1. thallium metal (space group P6₃/mmc): revPBE density of states within about 0.2 eV of the Fermi level 0.502 states/eV per atom, mean Fermi velocity 9.850 10⁵ m/s, shear modulus (Hill average) 4.66 GPa, Young's modulus (Hill average) 13.02 GPa, elastic constant C11 24.12 GPa, elastic constant C12 19.94 GPa; vs expt.: shear modulus 2.67 GPa, Young's modulus 7.9 GPa (hcp, 298 K), C11 40.8 GPa (single crystal, 300 K), C12 35.4 GPa (single crystal, 300 K, ultrasonic pulse-echo)
2. Br₅ClFeMg₂ (space group P3m1): rev-vdW-DF2+U density of states within about 0.2 eV of the Fermi level 0.297 states/eV per atom, spin polarisation near the Fermi level -100 %, largest spin moment on one atom 3.672 μB
3. hcp Rb (space group P63/mmc): DFT-PBE density of states within about 0.2 eV of the Fermi level 0.893 states/eV per atom, mean Fermi velocity 7.128 10⁵ m/s, energy relative to the I41/amd structure -55.13 meV/atom
4. Cd3B2Pb3C2 (space group P-6m2), on the lattice of Cd3B2Sn3C2: revPBE density of states within about 0.2 eV of the Fermi level 0.381 states/eV per atom